Computed values

the RPA on the volume (on r2SCAN's orbitals) predicts that calcite-type iron borate [R-3c] has a volume in the random-phase approximation of 9.03 Å3/atom. In experiments on it, the volume is 8.95 Å³/atom (diffraction). the RPA on the volume (on r2SCAN's orbitals) gives Zn4Si2O7(OH)2 [Cm] a volume in the random-phase approximation of 13.42 Å3/atom. the RPA on the volume (on r2SCAN's orbitals) gives SrSbF5 [Pbcm] a volume in the random-phase approximation of 15.30 Å3/atom. In experiments on it, the volume is 15.55 Å³/atom (diffraction). the RPA on the volume (on r2SCAN's orbitals) gives thorium monophosphide [Fm-3m] a volume in the random-phase approximation of 24.69 Å3/atom. As measured, it has a volume of 24.80 Å³/atom (diffraction). the RPA on the volume (on r2SCAN's orbitals) predicts that Ag2InGaTe4 [I-4] has a volume in the random-phase approximation of 31.82 Å3/atom. the RPA on the volume (on PBEsol's orbitals) gives NaPbScO4 [Pmc21] a volume in the random-phase approximation of 12.74 Å3/atom. the RPA on the volume (on r2SCAN's orbitals) predicts that Pt7Cu [Fm-3m] has a volume in the random-phase approximation of 14.90 Å3/atom. Experimentally, it has a volume of 14.77 Å³/atom (diffraction). the RPA on the volume (on PBEsol's orbitals) predicts that Na3Sc2IrO6 [C2/m] has a volume in the random-phase approximation of 11.39 Å3/atom. the RPA on the volume (on r2SCAN's orbitals) predicts that AlSiO3(OH) [P21/c] has a volume in the random-phase approximation of 7.83 Å3/atom. the RPA on the volume (on r2SCAN's orbitals) gives ZrNbC2 [R-3m] a volume in the random-phase approximation of 11.95 Å3/atom. the RPA on the volume (on r2SCAN's orbitals) gives Al4HfO8 [C2/m] a volume in the random-phase approximation of 10.77 Å3/atom. the RPA on the volume (on r2SCAN's orbitals) gives Y3AlO6 [Cmc21] a volume in the random-phase approximation of 12.98 Å3/atom. the RPA on the volume (on r2SCAN's orbitals) gives MgZn2S3 [Cmc21] a volume in the random-phase approximation of 20.58 Å3/atom. the RPA on the volume (on r2SCAN's orbitals) predicts that ZrTa2B6 [P6/mmm] has a volume in the random-phase approximation of 9.41 Å3/atom. the RPA on the volume (on r2SCAN's orbitals) gives TcCuAl2 [P4/mmm] a volume in the random-phase approximation of 13.49 Å3/atom. the RPA on the volume (on r2SCAN's orbitals) gives ordered MoTe0.5S1.5 [P3m1] a volume in the random-phase approximation of 19.46 Å3/atom. the RPA on the volume (on r2SCAN's orbitals) predicts that W2TeSe3 [P3m1] has a volume in the random-phase approximation of 21.79 Å3/atom. the RPA on the volume (on r2SCAN's orbitals) predicts that niobium iron antimonide half-Heusler has a volume in the random-phase approximation of 17.45 Å3/atom. the RPA on the volume (on r2SCAN's orbitals) gives trinickel boride [Pnma] a volume in the random-phase approximation of 9.45 Å3/atom. As measured, Ni3B (Pnma) has a volume of 9.48 Å³/atom (293 K, diffraction). the RPA on the volume (on r2SCAN's orbitals) predicts that BaAg2SiTe4 [I222] has a volume in the random-phase approximation of 31.89 Å3/atom. the RPA on the volume (on r2SCAN's orbitals) predicts that CaAg [Cmcm] has a volume in the random-phase approximation of 26.50 Å3/atom. Experiment gives CaAg (Cmcm) a volume of 27.05 Å³/atom (diffraction). the RPA on the volume (on r2SCAN's orbitals) predicts that MgCd2S3 [Imm2] has a volume in the random-phase approximation of 24.05 Å3/atom. the RPA on the volume (on r2SCAN's orbitals) gives TaPd [P4/nmm] a volume in the random-phase approximation of 16.22 Å3/atom. the RPA on the volume (on r2SCAN's orbitals) gives Li4Ge3 [C2/m] a volume in the random-phase approximation of 16.89 Å3/atom. the RPA on the volume (on r2SCAN's orbitals) predicts that alpha-sodium manganese dioxide [C2/m] has a volume in the random-phase approximation of 10.75 Å3/atom. Experiment gives it a volume of 10.70 Å³/atom (diffraction).